1. Se4 W3 in P63/m: PET-OMat-S (machine-learned potential) (remark: without LO-TO splitting) highest zone-center phonon frequency 241 cm-1
2. Ti4Pd2Si3Ge in Amm2: N12 volume 14.7 Å³/atom
3. Mo1 O8 V2 in Cmm2, uniaxially strained by -1.5% along [100]: HSE06 calculated smallest direct gap 2.623 eV
4. N2 O2 Pt1 in R-3m, +2.4% strain along the [1-100] axis, no transverse cell relaxation: rev-vdW-DF2 median energy of the optical transitions 4.381 eV, energy relative to the unstrained cell 4.208 meV/atom, uniaxial stress, positive in tension 4.550 GPa
5. Mg2 Mn1 S6 Y2 in C2/m: MACE-MPA-0 (machine-learned potential) (remark: without LO-TO splitting) highest zone-center phonon frequency 300 cm-1
6. TiVO4 in C2/m: r2SCAN (remark: doubtful) hole mass (harmonic mean over directions) 4.068 m_e
7. Ge2 Pd6 Sc1 in P-62m: r2SCAN volume 15.4 Å³/atom
8. Cu3 Ge4 O12 Sr1 in Im-3: vdW-DF2 mean electron effective mass 0.29 m_e
9. F6 Tl1 U1 in R-3: LDA+U (remark: doubtful) shear modulus (Hill average) 10.89 GPa, Young's modulus (Hill average) 28.89 GPa, elastic constant C11 60.03 GPa, elastic constant C12 23.16 GPa, elastic constant C13 9.45 GPa, elastic constant C33 49.52 GPa
10. hexagonal diamond Si in P63/mmc, -3.6% biaxial strain in the (11-20) plane: Stillinger-Weber (force field) energy relative to the unstrained cell 29.86 meV/atom, mean in-plane stress, positive in tension -6.700 GPa
11. Hf1 Se6 Te2 Zr3 in P3m1, at 3 GPa: LDA density of states within about 0.4 eV of the Fermi level 0.243 states/eV per atom
12. Ni1 P3 Si2 in Cm, ordered variant in Cm: r2SCAN+rVV10 (remark: doubtful: it includes the strain energy of another functional's geometry) energy relative to the Imm2 order 54.27 meV/atom
13. WS2 in P-6m2, +0.75% biaxial strain in the (0001) plane: rev-vdW-DF2 hole mass (harmonic mean over directions) 0.720 m_e, energy relative to the unstrained cell 1.677 meV/atom, mean in-plane stress, positive in tension 2.073 GPa; vs observed: WS2 (single layer, P63/mmc): hole mass 0.39 m_e (monolayer, film, 300 K, parabolic fit of ARPES bands)
14. C11H12FIN4O3 in P1: HSE06+D3 lattice constant a 5.564 Å, lattice constant b 6.891 Å, lattice constant c 9.023 Å, density 2.019 g/cm³, mean distance to the nearest neighbour 1.175 Å; vs observed: a = 5.26, b = 7.157, c = 9.013 Å (single crystal, 293 K, single-crystal X-ray diffraction, on the paper's own axes)
15. Mg2TiSiN4 in Pmn21, +1.5% biaxial strain in the (001) plane: PBEsol energy relative to the unstrained cell 4.059 meV/atom, mean in-plane stress, positive in tension 3.756 GPa
16. Al1 Na1 Se2 in I4/mcm: PBEsol+D3(BJ) elastic constant C33 128.2 GPa, elastic constant C44 19.21 GPa, Poisson's ratio (Hill average) 0.279
17. As1 Ca1 I1 Zn1 in R-3m, +5.4% [1-100]/[0001] shear strain: HSE06+D3(BJ) calculated band gap 1.54 eV
18. C1 Ge1 Hf1 Nb1 in P-3m1, biaxially strained by -1.2% in the (11-20) plane: PBEsol volume 14.6 Å³/atom
19. Rh2CoCuAl4 in R-3m: HSE06 density of states within about 0.2 eV of the Fermi level 0.384 states/eV per atom
20. Ag3 Co3 Cu1 Rh1 in P-4m2, biaxially strained by -0.75% in the (110) plane: r2SCAN density of states within about 0.2 eV of the Fermi level 0.772 states/eV per atom, spin polarisation near the Fermi level -66.39 %, largest spin moment on one atom 2.061 μB
21. Mn4 N1 in Pm-3m, +1.6% strain along the [111] axis, no transverse cell relaxation: HSE06 (remark: doubtful) energy relative to the unstrained cell 2.319 meV/atom, uniaxial stress, positive in tension 3.221 GPa
22. Ta2NbWCo8 in P-4m2: r2SCAN density of states within about 0.4 eV of the Fermi level 1.430 states/eV per atom
23. C6 F8 O4 in P-1, at 4.5 GPa: vdW-DF3-opt2 volume 9.8 Å³/atom
24. ordered GaTe0.5S0.5 in P4/mmm: PET-OMat-S (machine-learned potential) lowest optical phonon at the zone centre (negative if imaginary) -127.9 cm⁻¹
25. Hg1 K1 Rb1 Sb1 in P-6m2: SevenNet-l3i5 (machine-learned potential) volume 39.1 Å³/atom
26. MgGa in C2/m: PET-MAD-S 1.6 (machine-learned potential) volume 19.0 Å³/atom; vs observed: MgGa (I41/a): volume 19.16 Å³/atom (diffraction)
27. Ag3 Cu4 in I4/mmm: PBEsol volume 13.6 Å³/atom
28. Ba4 Cu1 Mg3 in P4/mmm: PBEsol (remark: without LO-TO splitting) highest zone-center phonon frequency 163 cm-1
29. Sr2FeMoO6 in I4/m: r2SCAN lattice constant a 5.566 Å, lattice constant c 7.939 Å, density 5.713 g/cm³, mean distance to the nearest neighbour 2.089 Å; vs observed: a = 5.58, c = 7.9 Å (double perovskite), density 5714 kg/m³, or 5.714 g/cm³ (tetragonal double perovskite)
30. Ca1 Cd2 P2 in P-3m1, +2% (0001) biaxial strain, out-of-plane dimension fixed: PBEsol energy relative to the unstrained cell 8.064 meV/atom, mean in-plane stress, positive in tension 3.101 GPa
31. IrCr2BiO8 in Cmmm: MACE-MPA-0 (machine-learned potential) volume 11.6 Å³/atom
32. Ta3W4 in I4/mmm: PET-OMat-S (machine-learned potential) elastic constant C44 74.15 GPa, Poisson's ratio (Hill average) 0.352, longitudinal speed of sound in a polycrystal 4.433 km/s, transverse speed of sound in a polycrystal 2.117 km/s, elastic Debye temperature 276.0 K